Simulation summary

crystal	space group	case	theory	remark	result	expt.
(11-20)-oriented wurtzite InN surface	-	7.2 Å film	PET-OMAD-S+D3(BJ) (machine-learned potential)	-	surface energy per unit area 1.78 J/m^2	-
Sn4TeS3Se4	#156	-	r²SCAN+D3(BJ)	-	lattice parameter along the a axis 7.598 angstrom; c 6.253 angstrom; D_calc 5.389 g cm⁻³; average distance from each atom to its closest neighbor 2.659 angstrom; mean interlayer spacing ⟨d⟩ 6.253 angstrom	-
(110)-oriented Al4Ni3Pt surface	#123	10.2 Å film	WC	doubtful: it includes the strain energy of another functional's geometry	surface energy per unit area 1.75 J/m^2	-
(110)-oriented Al4CuPt surface	#67	6.7 Å film	DFT (PBE)	-	surface energy per unit area 1.12 J/m^2	-
(001)-oriented alpha-Fe surface	-	15.6 Å film	r²SCAN+rVV10	doubtful: it includes the strain energy of another functional's geometry	surface energy per unit area 2.60 J/m^2	Fe (Im-3m): mean surface energy 2.1 J/m² (generally measured just below the melting point)
rhombohedral GeSe	#160	freestanding sheet, 2 layers	DFT-LDA	doubtful	electron affinity χ 4.82 eV	GeSe (Pnma): electron affinity 4.27 eV (ionisation energy less the band gap)
CdPSe3	#148	-	PET-OMAD-S+D3(BJ) (machine-learned potential)	-	formation enthalpy -0.26 eV atom⁻¹	-
ScSbS3	-	Pb_Sc center in a sheet, 14.3% Pb	DFT (PBEsol)	-	maximum atom-resolved spin moment 0.122 μB	-
Zn5S4Te	#119	-	DFT-LDA	-	lowest zone-center optical phonon frequency (negative if imaginary) 43.22 cm-1	-
(110)-oriented Cu3Co surface	#47	4.1 Å film	DFT (PBEsol)	-	electronic density of states near the Fermi level (within about 0.2 eV) 0.987 states/eV per atom; spin polarization near E_F -66.49 %; maximum atom-resolved spin moment 1.674 μB	-
HfZrO4	P-4m2	Bi substituting for Zr, 1 in 4	SevenNet-0 (machine-learned potential)	-	substitution energy 7.21 eV	-
(100)-oriented Mo3WN2 surface	#44	8.4 Å film	DFT (PBEsol)	-	electronic density of states near the Fermi level (within about 0.2 eV) 0.632 states/eV per atom	-
WSiC2	P63mc	Al substituting for Si, 1 in 8	DFT (PBEsol)	-	electronic density of states near the Fermi level (within about 0.4 eV) 0.391 states/eV per atom	-
As2Te3	#12	-	PBE0@PBE	-	calculated min. direct gap 1.304 eV	band gap 1.0 eV (monoclinic, 0 K)
NiHfGeSi	#11	-	PET-OMat-S (machine-learned potential)	-	V/N 16.6 Å3/atom	-
antifluorite Mg2Ge	#225	Sb_Ge center, 1 in 8	DFT (PBEsol)	-	calculated energy gap between occupied and unoccupied states 0.000 eV	-
Sr2PbO4-type SnCd2O4	-	neutral Cd_Sn center, 28-atom cell	DFT (PBEsol)	-	mean outward displacement of first-shell atoms from the defect site 0.103 angstrom; maximum host-atom displacement 0.113 angstrom	-
SnMgN2	#156	-	DFT (PBEsol)	-	lattice parameter along the a axis 3.420 angstrom; c 5.543 angstrom	-
NiCoSi4	#59	-	GFN1-xTB (tight binding)	doubtful: it relaxed to a cell whose proportions differ from the given one's by over 8%	V/N 14.5 Å3/atom	-
SnSi2C3	Imm2	(100) surface, 8.1 Å film	DFT-LDA	-	electron affinity χ 5.07 eV	-
(0001)-oriented Ni2CoFe4 surface	#166	17.2 Å film	PET-OMat-S (machine-learned potential)	-	surface energy per unit area 2.18 J/m^2	-
β-HfNBr	R-3m	-	PET-OMat-S+D3(BJ) (machine-learned potential)	-	V/N 18.2 Å3/atom	HfNBr (Pmmn): volume 21.12 Å³/atom (diffraction)
CuInSnGeO6	R3	-	MACE-MPA-0 (machine-learned potential)	-	θ_D from the mean sound velocity 391.8 K	-
InSc2N3	#12	neutral V_In center, 24-atom cell	DFT (PBE)	doubtful: the moment doesn't fit the electron count, so bands are partly filled on this k-mesh	net μ_spin per cell 0.830 μB; maximum atom-resolved spin moment 0.159 μB	-